r2SCAN+rVV10 predicts that CuMg12Zn2MoTe16 [I-42m] (remark: the magnetic order is undecided) has a highest magnetic moment on any atom of 2.22 μ_B, a magnetisation μ_0M of 0.03 T and an energetic preference for ferromagnetism over the lowest-lying alternative ordering of 1 meV per magnetic atom. r2SCAN+U gives Ba3Cr2O8 [C2] a ΔE_f of -2.69 eV atom⁻¹. r2SCAN+rVV10 gives Ca₃CdSe₄ [I4/mmm] a ρ of 4.55 g/cc, an energy relative to the most stable decomposition products of 36 meV/atom and a crystal binding energy relative to isolated atoms of 4.25 eV atom⁻¹. DFT-r2SCAN predicts that Pt3Ge [Imma] has a volume of 15.3 Å3/atom. As measured, LaGaO3 (Pnma) has a bulk modulus of 165 GPa (second-order Birch-Murnaghan fit to published V-P data). r2SCAN+U predicts that orthorhombic perovskite lanthanum gallate has a bulk modulus B of 180 GPa. RPBE against the same mixture relaxed again gives Ir₂PtGe₇ [I4/mmm] (compare: mixture) an energy above the competing-phase mixture (RPBE) of 37 meV/atom. DFT-r2SCAN gives Pt2GeSi [P21/m] a net magnetization of 0.00 μB/atom. DFT-r2SCAN predicts that Ti2SnN [P63/mmc] has a ρ of 6.54 g/cc, an energy relative to the most stable decomposition products of 9 meV/atom, a crystal binding energy relative to isolated atoms of 5.51 eV atom⁻¹ and a density of states at the Fermi level of 0.72 per eV per atom. DFT-r2SCAN predicts that Eu₄ZrN₄ [C2/m] has a bulk modulus B of 80 GPa. r2SCAN+rVV10 gives Ir₃Pt₇Ge₂ [P3m1] a ΔE_f of -0.03 eV atom⁻¹. r2SCAN+rVV10 predicts that niobium ditelluride (NbTe₂) [P6₃/mmc] has an exfoliation energy normalised by in-plane area of 22.3 meV/Å² and a non-dispersion part of the exfoliation energy of 4.8 meV/Å². r2SCAN0 gives Ba₃V₆O₁₇(O₂) [P1] a ΔE_f of -2.73 eV atom⁻¹. DFT-r2SCAN predicts that NbFe₂ [Fd-3m] has an average formation energy E_f for a vacancy set of 2.64 eV. r2SCAN+rVV10 predicts that CsBiO₃ [P6₃/mmc] has a volume of 21.1 Å3/atom. r2SCAN+rVV10 predicts that the chalcopyrite copper aluminum telluride(110) surface has an ionization energy of 5.19 eV. r2SCAN+rVV10 gives GdAg4Cu4In3Ga4Se16 [P-4] a volume of 24.6 Å3/atom. DFT-r2SCAN gives the AgNbO₂F₂(130) surface [Cmmm] (remark: perhaps lowered by a distortion) a surface energy of 0.38 J m⁻². r2SCAN+rVV10 predicts that PoO(TeO3) [Ima2] has a modulus of rigidity (G) of 33 GPa and a Young's modulus of 80 GPa. DFT-r2SCAN gives InGa₃O₆ [P-1] a bulk modulus B of 163 GPa. r2SCAN+rVV10 gives W₃SbSe₅ [Cm] (remark: the magnetic order is undecided) a highest magnetic moment on any atom of 0.16 μ_B, a magnetisation μ_0M of 0.01 T, an absolute value of the spin polarization at E_F of 25 % and an energetic preference for ferromagnetism over the lowest-lying alternative ordering of 0.0 meV per magnetic atom. DFT-r2SCAN predicts that the Na₃RhAu₂Sn₃(30-31) surface [P-62m] has a surface energy of 0.66 J m⁻². DFT-HSE06 predicts that Cs₃(H₂S)₃(SeH)₂Br [Cm] has a net magnetization of 0.00 μB/atom. DFT-HSE06 gives Li₄Mo₃S₅ [P-1] a calculated E_g (direct) of 2.44 eV and a calculated SOC-corrected band gap of 2.33 eV. DFT-r2SCAN gives Mg3AsN [Imma] a ρ of 3.63 g/cc, an energy relative to the most stable decomposition products of -35 meV/atom and a crystal binding energy relative to isolated atoms of 3.46 eV atom⁻¹. DFT-r2SCAN gives MgZr₃C₂N₂ [P-4m2] a calculated band gap of 0.00 eV. DFT-r2SCAN predicts that Ba₃Y₂H₁₂ [P4/mbm] has a ΔE_f of -0.64 eV atom⁻¹. DFT-r2SCAN predicts that Cu₂₉Se₁₆ [Pm] has a ρ of 6.73 g/cc, an energy relative to the most stable decomposition products of 40 meV/atom, a crystal binding energy relative to isolated atoms of 3.54 eV atom⁻¹ and a density of states at the Fermi level of 0.36 per eV per atom. a learned potential, on a structure that the potential relaxed and DFT didn't predicts that BiTa₂S₄ [R32] has a mean atomic volume of the structure optimised with a machine-learned potential and not with DFT of 20.51 Å3/atom, an energy of formation ΔE_f from a machine-learned interatomic potential at the geometry optimized with that potential rather than DFT of -1.024 eV atom⁻¹ and a MLIP energy above competing phases (MLIP-relaxed structure, no DFT relaxation) of 33 meV/atom. DFT-r2SCAN gives the AgSe(130) surface [Cmcm] a surface energy of 0.28 J m⁻². r2SCAN+rVV10 predicts that Cs₂Ag₂PdTe₃ [P2₁/m] has a ΔE_f of -0.62 eV atom⁻¹. DFT-HSE06 gives InAlTiGeO₆ [C2] a calculated band gap of 3.92 eV. r2SCANh predicts that Ca₁₅Zn₄BeO₂₀ [P1] has a calculated band gap of 4.51 eV.